DFT results

DFT-PBEsol gives WC-type MoP (P = 2 GPa) a room-temperature resistivity of 9.9 uOhm cm.
DFT-PBEsol gives HfTaCN [#156] a room-temperature resistivity of 23.0 uOhm cm.
DFT-PBEsol predicts that AlB2-type ZrB2 [P6/mmm] (+0.5% biaxial strain in the (10-10) plane) has a room-temperature resistivity of 5.0 uOhm cm. Measurements on unstrained ZrB2 (AlB2 type, P6/mmm) find a resistivity of 9.2 μΩ cm (293 K).
DFT-r2SCAN predicts that NbRh$_{3}$ [#221] has a room-temperature resistivity of 8.6 uOhm cm.
DFT-PBEsol gives rock-salt NbC (remark: doubtful: the k-mesh, or the interpolation on it, may be too coarse) a room-temperature resistivity of 18.0 uOhm cm. Experiment gives it a resistivity of 19 μΩ cm.
DFT-PBEsol predicts that ZrMoC$_{2}$ [#187] has a room-temperature resistivity of 29.0 uOhm cm.
DFT-r2SCAN gives B2 RuAl [Pm-3m] a room-temperature resistivity of 6.9 uOhm cm. Measurements on it find a resistivity of 14.3 μΩ cm (polycrystal, 300 K, van der Pauw).
DFT-PBEsol gives AlTiCN [#160] (remark: doubtful) a room-temperature resistivity of 91.4 uOhm cm.
DFT-PBEsol gives B2 CoAl ((001) plane strained biaxially by -1.5%) a room-temperature resistivity of 4.3 uOhm cm. Measurements on unstrained CoAl (Pm-3m) find a resistivity of 16.6 μΩ cm.
DFT-PBEsol predicts that Nb2VN3 [P-6m2] (remark: doubtful) has a room-temperature resistivity of 31.7 uOhm cm.
DFT-PBEsol gives L12 PdCu3 [Pm-3m] (+0.8% biaxial strain in the (001) plane) a room-temperature resistivity of 2.7 uOhm cm.
DFT-PBEsol gives TiRu$_{2}$Ga [#123] a room-temperature resistivity of 13.5 uOhm cm.
DFT-r2SCAN predicts that purple plague (AuAl2) [Fm-3m] (+2% biaxial strain in the (001) plane) has a room-temperature resistivity of 6.4 uOhm cm. In experiments on unstrained AuAl2 (Fm-3m), the resistivity is 8 μΩ cm (295 K, quoted from Jan et al.).
DFT-PBEsol gives epsilon-TiH$_{2}$ a room-temperature resistivity of 23.5 uOhm cm. In experiments on TiH2 (Fm-3m), the resistivity is 71 μΩ cm (polycrystal, 298 K, AC impedance at 10 Hz).
DFT-PBEsol predicts that cubic Laves phase CaPt$_{2}$ has a room-temperature resistivity of 26.4 uOhm cm.
DFT-PBEsol gives γ′-TaCo$_{3}$ a room-temperature resistivity of 11.5 uOhm cm.